Computed values

Task: estimate the HSE06 result for VMnAl2 in P4/mmm (biaxial ε∥ = -1.5%, (001) plane).
Answer: total magnetic moment per atom 0.85 μ_B/atom

Task: estimate the PBEsol result for Fe8Rh3Pt2Ni3 in Amm2.
Answer: total magnetic moment per atom 1.54 μ_B/atom

Task: estimate the BEEF-vdW result for KAc2OsSe6 in Fm-3m (remark: doubtful: the run may have ended in a false, metastable or unconverged electronic or spin state).
Answer: total magnetic moment per atom 0.00 μ_B/atom

Task: estimate the PBEsol result for CrVTiN3 in P3m1 (remark: not the ground state).
Answer: total magnetic moment per atom 0.36 μ_B/atom

Task: estimate the PBEsol result for CrRuFeGa in F-43m (at the lattice parameters of CrRuFeAl).
Answer: total magnetic moment per atom 0.26 μ_B/atom

Task: estimate the r²SCAN result for full-Heusler Co2MnGa.
Answer: total magnetic moment per atom 1.11 μ_B/atom
In the lab, it shows a saturation moment per atom of 1.012 μB (L21 full Heusler (Cu2MnAl type), magnetometry).

Q: What does PBEsol+SOC give for NaPuCO5 in P63/mmc?
A: The total magnetic moment per atom is 0.35 μ_B/atom.

Q: What does HSE06 give for CoAg2Cu2 in I4/mmm (biaxial ε∥ = -1%, (001) plane)?
A: The total magnetic moment per atom is 0.35 μ_B/atom.

Task: estimate the LDA result for VCrP8 in C2 (on the lattice of TiCrP8).
Answer: total magnetic moment per atom 0.01 μ_B/atom

Task: estimate the HSE06 result for CoSnO3 in R-3 (-3% [0001] uniaxial strain).
Answer: total magnetic moment per atom 0.60 μ_B/atom

Q: What does vdW-DF-C09 give for CuMg3O4 in R-3m?
A: The total magnetic moment per atom is 0.12 μ_B/atom.

Q: What does PBEsol give for HMnOBr in Cmc21?
A: The total magnetic moment per atom is 0.00 μ_B/atom.

Task: estimate the LDA result for CrPt6Cu in P4/mmm (P4/mmm ordered phase, 33% dissimilar pairs).
Answer: total magnetic moment per atom 0.22 μ_B/atom

Task: estimate the PBEsol result for TiCo2Sn in P4/mmm (+1% biaxial strain in the (001) plane).
Answer: total magnetic moment per atom 0.37 μ_B/atom
Experimentally, unstrained TiCo2Sn (L2_1 Heusler, Fm-3m) has a saturation moment per atom of 0.5 μB.

Q: What does AM05 give for Ir3Co2 in Cmmm?
A: The total magnetic moment per atom is 0.70 μ_B/atom.

Task: estimate the r²SCAN+rVV10 result for Mn2Co3NiAu2N in Fmm2.
Answer: total magnetic moment per atom 1.43 μ_B/atom

Q: What does vdW-DF2 give for Fe4Co2PtNi3 in Amm2 (under an applied pressure of 12 GPa)?
A: The total magnetic moment per atom is 1.47 μ_B/atom.

Task: estimate the LDA result for IrNi8 in I4/mmm.
Answer: total magnetic moment per atom 0.58 μ_B/atom

Task: estimate the HSE06 result for Sr3MgFe2O9 in P-3m1.
Answer: total magnetic moment per atom 0.00 μ_B/atom

Task: estimate the GAM result for Mn2CrGeS6 in R3.
Answer: total magnetic moment per atom 1.07 μ_B/atom

Q: What does r²SCAN give for IrNi5 in P-62m?
A: The total magnetic moment per atom is 0.77 μ_B/atom.

Task: estimate the BEEF-vdW result for Pd3Ni5 in P4/mmm.
Answer: total magnetic moment per atom 0.56 μ_B/atom

Q: What does MS1 give for Hf2Mo2TiO10 in R3m?
A: The total magnetic moment per atom is 0.27 μ_B/atom.

Task: estimate the WC result for VCrFe in P4/nmm.
Answer: total magnetic moment per atom 0.45 μ_B/atom

Task: estimate the PBEsol+SOC result for Er2CuO4 in I4/mmm.
Answer: total magnetic moment per atom 0.83 μ_B/atom

Task: estimate the revTPSS result for Fe3Pt2Pd3 in P-4m2.
Answer: total magnetic moment per atom 1.38 μ_B/atom

Task: estimate the HSE06 result for HfMo2CrN4 in P-6m2 (P-6m2 ordered phase, 14% dissimilar pairs).
Answer: total magnetic moment per atom 0.37 μ_B/atom

Task: estimate the r²SCAN result for Mn2AlB2 MAB phase (biaxial ε∥ = +2.4%, (100) plane).
Answer: total magnetic moment per atom 0.20 μ_B/atom

Task: estimate the r²SCAN result for quaternary Heusler MnFeCoGa in F-43m.
Answer: total magnetic moment per atom 1.65 μ_B/atom
In the lab, it shows a saturation moment per atom of 0.8025 μB (5 K, SQUID magnetometry).

Task: estimate the r²SCAN result for VSi4C4Sn in Cm (on the lattice of PbSi4C4Sn).
Answer: total magnetic moment per atom 0.10 μ_B/atom

Task: estimate the WC result for Heusler MnCo2Si (biaxial ε∥ = +0.8%, (001) plane).
Answer: total magnetic moment per atom 1.25 μ_B/atom
Experiment gives unstrained MnCo2Si (L2_1 Heusler, Fm-3m) a saturation moment per atom of 1.242 μB (5 K, SQUID magnetometry).

Q: What does HISS give for HoFe3B2 in P6/mmm (remark: doubtful: a reported test of magnetic order or of stability may not show what is said of it)?
A: The total magnetic moment per atom is 1.64 μ_B/atom.